Computed values

compound	space group	system	functional	remark	V/N [Å3/atom]	measured
IrPt	R-3m	-1.5% biaxial strain in the (10-10) plane	LDA	-	14.0	-
InTe	C2/m, monoclinic	-	PET-MAD-S 1.6+D3(BJ) (machine-learned potential)	doubtful: it relaxed to a cell whose proportions differ from the given one's by over 8%	32.4	InTe (Fm-3m): volume 29.22 Å³/atom (diffraction)